compound; space group; system; theory; remark; result; lab value
NbBiSe4; -; free-standing 2D crystal, ΔL/L_0 = +1.5% along the in-plane direction orthogonal to a shortest lattice vector, other dimensions clamped; LDA; -; "energy relative to the unstrained cell 1.525 meV/atom; uniaxial stress, positive in tension 0.982 N/m"; -
antifluorite dirhodium phosphide; -; -; PBE; -; "density of states within about 0.2 eV of the Fermi level 0.335 states/eV per atom; mean Fermi velocity 8.179 10⁵ m/s"; -
Sc3Al2N5; R-3m; -1% uniaxial strain along [0001]; PET-MAD-S 1.6 (machine-learned potential); -; "energy relative to the unstrained cell 1.538 meV/atom; uniaxial stress, positive in tension -4.947 GPa"; -
half-Heusler titanium cobalt antimonide; F-43m, No. 216; (111) plane strained biaxially by -3%; PBE; -; "energy relative to the unstrained cell 24.35 meV/atom; mean in-plane stress, positive in tension -7.739 GPa"; -
MnSrSi2; I4/mmm, No. 139; under 2 GPa; SCAN; doubtful; density of states within about 0.2 eV of the Fermi level 0.578 states/eV per atom; -
In4NPAs2; P-42m; at 2 GPa; GFN1-xTB (tight binding); -; volume 24 Å³ per atom; -
Al4Ag3Ti7; P4mm, No. 99; in the Ti7Cu3Al4 lattice; PBEsol; -; density of states within about 0.4 eV of the Fermi level 0.934 states/eV per atom; -
Ti2HfPb3O9; P-3m1, No. 164; -; MACE-MPA-0 (machine-learned potential); without LO-TO splitting; highest zone-center phonon frequency 801 cm⁻¹; -
Pb2SSe; P4/nmm, No. 129; -; rVV10; -; volume 29 Å³ per atom; -
FePt; Pm-3m, No. 221; -; LDA; not the ground state; volume 13 Å³ per atom; FePt (P4/mmm): volume 13.70 Å³/atom (diffraction)
Ge3Si3N8; Pm; -2.25% uniaxial strain along [010], other dimensions held; PBEsol; doubtful; hole mass (harmonic mean over directions) 4.211 m_e; -
Ni3RuGe2Si2; Pm, No. 6; (001) plane strained biaxially by -1%; MACE-MPA-0 (machine-learned potential); -; "energy relative to the unstrained cell 1.885 meV/atom; mean in-plane stress, positive in tension -2.296 GPa"; -